At the MS2 level, TiSiC2 (P3m1) (+2.25% [11-20] uniaxial strain, lateral dimensions fixed) (remark: doubtful: the k-points may have missed a band edge, or a crossing of bands) shows an orientationally averaged effective hole mass (harmonic average) of 0.454 m0.

According to WC, rock-salt strontium telluride (+2.4% (110) biaxial strain) has an orientationally averaged effective hole mass (harmonic average) of 0.332 m0.

According to optB88-vdW, chalcopyrite LiGaTe2 (I-42d) has an orientationally averaged effective hole mass (harmonic average) of 0.316 m0.

In experiments on InP (F-43m) at ambient pressure, the hole mass is 0.4 m_e (averaged), the Young's modulus is 86 GPa, the C11 is 102.2 GPa (single crystal, 298 K) and the C12 is 56.1 GPa. In experiments on InP (zincblende, F-43m) at ambient pressure, the shear modulus is 36.5 GPa (isotropic polycrystal average). At the DFT (LDA) level, cubic indium(III) phosphide (F-43m) (at p = 2 GPa) shows an orientationally averaged effective hole mass (harmonic average) of 0.132 m0, a G_Hill of 33.64 GPa, a VRH Young's modulus of 88.50 GPa, a C11 of 108.3 GPa and a C12 of 65.77 GPa.

According to revPBE+D3(BJ), InAlN2 (R3m) (-3% (0001) biaxial strain) has an orientationally averaged effective hole mass (harmonic average) of 0.391 m0.

At the DFT (LDA) level, KNbO2 (P63/mmc) shows an orientationally averaged effective hole mass (harmonic average) of 0.488 m0, a G_Hill of 106.3 GPa, a VRH Young's modulus of 263.5 GPa, a C11 of 348.8 GPa and a C12 of 117.4 GPa.

According to mBJ, BaMg2Sb2 (P-3m1) has an orientationally averaged effective hole mass (harmonic average) of 0.296 m0.

According to DFT-PBE, GeSiO4 (I-4) (remark: doubtful) has an orientationally averaged effective hole mass (harmonic average) of 6.085 m0.

At the DFT-PBE level, cristobalite-type boron arsenate (I-4) (at p = 6 GPa) (remark: doubtful) shows an orientationally averaged effective hole mass (harmonic average) of 3.096 m0.

According to revPBE, Pb2SSe (P3m1) has an orientationally averaged effective hole mass (harmonic average) of 0.422 m0, a G_Hill of 18.77 GPa, a VRH Young's modulus of 46.23 GPa, a C11 of 57.62 GPa and a C12 of 24.16 GPa.

Experimentally, unstrained GaP (zincblende, F-43m) has a hole mass of 0.5 m_e (300 K). At the PBE+D3(BJ) level, zinc-blende gallium(III) phosphide (F-43m) (-1.5% (001) biaxial strain) shows an orientationally averaged effective hole mass (harmonic average) of 0.218 m0.

At the DFT-PBEsol level, KMgP (P4/nmm) (remark: doubtful) shows an orientationally averaged effective hole mass (harmonic average) of 0.733 m0.

At the DFT-PBE level, GaAl2PAs2 (Cm) shows an orientationally averaged effective hole mass (harmonic average) of 0.216 m0.

At the LAK level, rock-salt SrS (Fm-3m) (-0.5% uniaxial strain along [001]) shows an orientationally averaged effective hole mass (harmonic average) of 0.604 m0, an E_strain of 0.336 meV/atom and a stress along the uniaxial loading direction (positive for tension) of -0.601 GPa.

Experiment gives BN (zincblende, F-43m) at ambient pressure a shear modulus of 399 GPa (single crystal, Brillouin scattering). Experiment gives BN (α, P63/mmc) at ambient pressure a Young's modulus of 84.83 GPa (ceramic, 298 K, hot-pressed, parallel to pressing direction). At the DFT-PBEsol level, w-boron nitride (P6_3mc) (at p = 7.5 GPa) shows an orientationally averaged effective hole mass (harmonic average) of 0.690 m0, a G_Hill of 401.4 GPa, a VRH Young's modulus of 909.4 GPa, a C11 of 995.7 GPa and a C12 of 159.9 GPa.

In the lab, ZnTe (zincblende, F-43m) at ambient pressure shows a hole mass of 0.68 m_e (300 K). According to WC, zinc telluride (F-43m) (at p = 0.5 GPa) has an orientationally averaged effective hole mass (harmonic average) of 0.181 m0.